Simulation summary

crystal  space group  method  remark  volume per atom [A^3/atom]  experiment
AuTeI  P21/c  LAK  -  36.8  volume = 32.36 Å³/atom (diffraction)
BaV2O5(SeO3)  Pnma  revPBE  it relaxed far from the starting structure  17.7  volume = 14.02 Å³/atom (296 K, diffraction)
YB6  Pm-3m  revPBE+D3  -  9.6  -
SrB6  Pm-3m  vdW-DF3-opt2  -  10.4  -
γ-Sn3N4  -  DFT (PBEsol)  -  13.2  -
pyrochlore Cd2Re2O7  -  r2SCAN+rVV10  -  12.1  volume = 12.13 Å³/atom (diffraction)
AlB2-type VB2  P6/mmm  vdW-DF-cx  -  7.8  volume = 7.82 Å³/atom (diffraction)
RbY(TeO3)2  Pnma  r2SCAN meta-GGA  -  18.2  volume = 17.90 Å³/atom (298 K, diffraction)
α-Ti  P63/mmc  r2SCAN+D3  -  16.9  volume = 17.66 Å³/atom (diffraction)
cubic Laves phase PrPt2  -  vdW-DF-cx  -  19.3  volume = 19.09 Å³/atom (diffraction)
fcc Pb  -  vdW-DF-cx  -  30.2  volume = 30.32 Å³/atom (diffraction)
CsTi3Bi5  P6/mmm  DFT-LDA  -  28.5  -